DFT results

At the SevenNet-l3i5 (machine-learned potential) level, trigonal As5 In6 P1 in #156 shows a single-crystal elastic constant C44 of 20.69 GPa, a Voigt-Reuss-Hill Poisson ratio ν_VRH of 0.300, a Vickers hardness H_V from an empirical formula of 3.466 GPa, a longitudinal sound velocity v_l (polycrystalline) of 3.929 km/s, a polycrystalline shear wave velocity of 2.101 km/s and a Debye characteristic temperature from elastic data of 227.1 K. When Mo (Im-3m) is measured, the C44 is 110 GPa (bcc), the Poisson's ratio is 0.3 (bcc, polycrystal, from sound speeds), the longitudinal speed of sound is 6.48 km/s, the transverse speed of sound is 3.489 km/s (bcc, polycrystal) and the Debye temperature is 460 K (bcc). According to GGA-PBE, bcc molybdenum has a single-crystal elastic constant C44 of 102.5 GPa, a Voigt-Reuss-Hill Poisson ratio ν_VRH of 0.299, a longitudinal sound velocity v_l (polycrystalline) of 6.453 km/s, a polycrystalline shear wave velocity of 3.454 km/s and a Debye characteristic temperature from elastic data of 457.6 K. According to PET-OMat-S (machine-learned potential), rhombohedral As5 In7 P2 in #160 has a single-crystal elastic constant C44 of 23.74 GPa, a Voigt-Reuss-Hill Poisson ratio ν_VRH of 0.272, a Vickers hardness H_V from an empirical formula of 4.122 GPa, a longitudinal sound velocity v_l (polycrystalline) of 4.122 km/s, a polycrystalline shear wave velocity of 2.308 km/s and a Debye characteristic temperature from elastic data of 249.8 K. At the PET-MAD-S 1.6 (machine-learned potential) level, rhombohedral Au-Sn compound Au5Sn in #155 shows a single-crystal elastic constant C44 of 19.52 GPa. At the PET-OMat-S (machine-learned potential) level, hexagonal Mo-Pb compound MoPb2 in #180 shows a single-crystal elastic constant C44 of 39.58 GPa, a Voigt-Reuss-Hill Poisson ratio ν_VRH of 0.336, a longitudinal sound velocity v_l (polycrystalline) of 3.309 km/s, a polycrystalline shear wave velocity of 1.644 km/s and a Debye characteristic temperature from elastic data of 194.4 K. According to PET-OMat-S (machine-learned potential), RuFe3C4 in R3 has a single-crystal elastic constant C44 of 100.6 GPa, a Voigt-Reuss-Hill Poisson ratio ν_VRH of 0.257, a longitudinal sound velocity v_l (polycrystalline) of 6.925 km/s, a polycrystalline shear wave velocity of 3.959 km/s and a Debye characteristic temperature from elastic data of 632.5 K. At the MACE-MPA-0 (machine-learned potential) level, Mo9PtNiCu in P4mm shows a single-crystal elastic constant C44 of 86.15 GPa, a Voigt-Reuss-Hill Poisson ratio ν_VRH of 0.391, a longitudinal sound velocity v_l (polycrystalline) of 5.478 km/s, a polycrystalline shear wave velocity of 2.315 km/s and a Debye characteristic temperature from elastic data of 316.5 K. Experiment gives NiAl (Pm-3m) a C44 of 112.1 GPa (single crystal) and a Poisson's ratio of 0.313 (polycrystal, 295 K). At the MS2 level, B2 NiAl in Pm-3m shows a single-crystal elastic constant C44 of 136.5 GPa, a Voigt-Reuss-Hill Poisson ratio ν_VRH of 0.301, a longitudinal sound velocity v_l (polycrystalline) of 6.878 km/s, a polycrystalline shear wave velocity of 3.668 km/s and a Debye characteristic temperature from elastic data of 537.5 K. At the PET-OMat-S (machine-learned potential) level, Hf2Ti2NbN5 in R3m shows a single-crystal elastic constant C44 of 173.9 GPa, a Voigt-Reuss-Hill Poisson ratio ν_VRH of 0.277, a longitudinal sound velocity v_l (polycrystalline) of 6.890 km/s, a polycrystalline shear wave velocity of 3.824 km/s and a Debye characteristic temperature from elastic data of 575.0 K. At the PET-OMat-S (machine-learned potential) level, tetragonal HfZr4N5 (hafnium zirconium nitride) in #87 shows a single-crystal elastic constant C44 of 102.5 GPa, a Voigt-Reuss-Hill Poisson ratio ν_VRH of 0.270, a longitudinal sound velocity v_l (polycrystalline) of 6.994 km/s, a polycrystalline shear wave velocity of 3.923 km/s and a Debye characteristic temperature from elastic data of 567.2 K. According to GGA-PBE, trigonal Se1 Sn1 Te1 Zn1 in #156 has a single-crystal elastic constant C44 of -9.95 GPa. At the PET-OMAD-S (machine-learned potential) level, Pb2MgSeTe2 in P3m1 (at 3 GPa) shows a single-crystal elastic constant C44 of 44.08 GPa, a Voigt-Reuss-Hill Poisson ratio ν_VRH of 0.307, a longitudinal sound velocity v_l (polycrystalline) of 3.464 km/s, a polycrystalline shear wave velocity of 1.826 km/s and a Debye characteristic temperature from elastic data of 201.7 K.